First-principles data

compound, symmetry, case, theory, remark, calculated minimum direct band gap [eV], experimental value
Fe2TiO4, Imma, -, PBE0, -, 2.22, Fe2TiO4 (Fd-3m): band gap = 2.12 eV
NaCrSi2O6, C2/c, -, B3LYP, -, 5.01, -
hexagonal phosphorus(V) oxide, R3c, -, r2SCAN, -, 6.57, -
zircon-type lutetium vanadate, -, on the r2SCAN structure, r²SCAN0, -, 5.53, band gap = 3.79 eV (normal-incidence reflectance maximum)
orthorhombic dysprosium ferrite, -, -, r²SCANh, 4f levels left out, 3.06, DyFeO3 (Pnma): band gap = 2.1 eV (nanostructure)
orthorhombic GdScS3, Pnma, -, BLYP, -, 1.09, band gap = 2.1 eV (optical band gap)
alpha-tin(II) selenide, Pnma, on the r2SCAN+rVV10 structure, PBE0, -, 1.86, "smallest direct gap = 1.05 eV (orthorhombic layered Pmcn, 300 K, polarised white-light reflection/transmission)"
monoclinic RbPb2Cl5, P2_1/c, -, optB86b-vdW, -, 3.72, band gap = 4.83 eV (monoclinic)
Cs2CdGe3S8, P212121, on the r2SCAN+rVV10 structure, HSE06 with spin-orbit coupling, -, 3.41, band gap = 3.38 eV (orthorhombic)
hexagonal La2O3, P-3m1, -, r²SCANh, -, 5.16, "La2O3 (C-form, Ia-3): optical gap = 5.6 eV (film, onset of strong absorption, UV absorption edge)"
triclinic BaZnP2O7 (barium zinc diphosphate), P-1, -, revPBE+D3, -, 4.59, -
rhombohedral CdCl2 (cadmium(II) chloride), R-3m, on the r2SCAN+rVV10 structure, r²SCAN0, -, 6.24, "band gap = 6.4 eV (single crystal, near-normal-incidence reflectance)"
rock-salt LaP, Fm-3m, on the r2SCAN+rVV10 structure, HSE06 with spin-orbit coupling, -, 0.38, -
rhombohedral CsYTe3O8, R-3, on the r2SCAN structure, LAK, -, 4.05, -
defect chalcopyrite HgIn2Te4, I-4, -, r²SCAN+D3, -, 1.00, band gap = 0.86 eV
wurtz-stannite Cu2CdSiS4, -, -, optB86b-vdW, -, 1.02, band gap = 2.45 eV (orthorhombic)